First-principles data

Crystal & Symmetry & Method & Theoretical E_gap [eV] & lab value \\
\hline
SrBaSiS4 & P2_1/m & HSE06 & 3.9 & - \\
MgHg2S3 & Imm2 & HSE06 & 1.5 & - \\
Ba3Ir2Zn7 & I4/mmm & r2SCAN & 0.0 & - \\
CuLa3GeSe7 & P6_3 & HSE06 & 2.2 & band gap 2.0 eV (hexagonal, approximate value) \\
GaMgAgTe3 & I-42d & HSE06 & 1.7 & - \\
MoAs2O6 & Fmm2 & HSE06 & 3.0 & - \\
Cs3ScSe3 & C2/m & HSE06 & 3.2 & - \\
IrCs4O4 & C2/m & HSE06 & 2.3 & - \\
alpha-GeS & - & HSE06 & 1.7 & band gap 1.6 eV \\
Pd3K2Se4 & Fddd & HSE06 & 1.5 & - \\
Sc2InN & Cmcm & HSE06 & 0.0 & - \\
GaZn2AgSe4 & I-42m & G0W0 with spin-orbit coupling & 1.9 & - \\
Sn2Pd2Ba3 & Pbcm & HSE06 & 0.0 & - \\
MgSc2O & P6_3/mmc & r²SCAN+rVV10 & 0.0 & - \\
Ba2RuO3 & Immm & HSE06 & 1.6 & - \\
epsilon-InSe & P-6m2 & DD-RSH-CAM with spin-orbit coupling & 1.4 & band gap 1.31 eV (4 K, near-band-edge photoluminescence peak) \\